Compound	Space group	Case	measured	Functional	Remark	Result
Pb$_{2}$HfZrO$_{6}$	P4/mmm	-	-	rSCAN	doubtful: it includes the strain energy of another functional's geometry	formation energy -2.78 eV per atom
Al$_{4}$PAsSb$_{2}$	R3m	-	-	PBE	-	calculated smallest direct gap 0.400 eV
ZnTe	P6$_{4}$22	-	-	PBE	-	energy relative to the zinc blende structure 151.3 meV/atom
Si$_{2}$As$_{2}$O	Cmc2$_{1}$	(100) biaxial strain, ε = -2.25%	-	HSE06@PBE	-	calculated band gap 1.53 eV
layered Li$_{2}$MnO$_{3}$	-	+0.8% uniaxial strain parallel to [010]	-	PBE+U	-	net magnetic moment 0.00 μB per atom
Au2CuClBr2	P3m1	-	-	LDA	doubtful	density of states within about 0.2 eV of the Fermi level 0.309 states/eV per atom
rock salt SiC	Fm$\bar{3}$m	+2.4% uniaxial strain parallel to [111]	unstrained SiC (3-layer polytype, F-43m): highest zone-centre phonon = 795 cm⁻¹ (Raman)	PBEsol	without LO-TO splitting	highest zone-center phonon frequency 413 cm⁻¹
B1 SrO	-	20 GPa	SrO (Fm-3m) at ambient pressure: volume = 17.18 Å³/atom (diffraction)	rigid-ion Morse (force field)	-	volume 14.4 Å³ per atom
Sn$_{3}$Se$_{2}$Te	I4/mmm	-	-	PBEsol	without LO-TO splitting	highest zone-center phonon frequency 109 cm⁻¹
Sc$_{2}$GaAlO$_{6}$	Cm	-	-	WC	doubtful	hole mass (harmonic mean over directions) 2.431 m_e
trigonal Se	-	(0001) biaxial strain, ε = +1.6%	-	PBE+D3(BJ)	-	strain normal to the (0001) plane -0.854 %
Cs$_{2}$AgAlF$_{6}$	Fm$\bar{3}$m	-	-	HSE06@PBE	-	calculated smallest direct gap 5.626 eV
Ge$_{4}$OS$_{3}$	Pm	-0.8% uniaxial strain parallel to [010]	-	rev-vdW-DF2	-	energy relative to the unstrained cell 0.269 meV/atom; uniaxial stress, positive in tension -0.575 GPa
Hf4CN3	R-3m	-	-	PBEsol	-	lattice constant a 3.198 Å; lattice constant c 31.32 Å; density 13.79 g/cm³; mean distance to the nearest neighbour 2.250 Å
Li$_{4}$VH$_{4}$	I4/m	-	-	PBEsol	not the ground state	formation energy -0.18 eV per atom
GeSi3O8	C2	-1% uniaxial strain along [010]	-	PBEsol	-	volume 14.6 Å³ per atom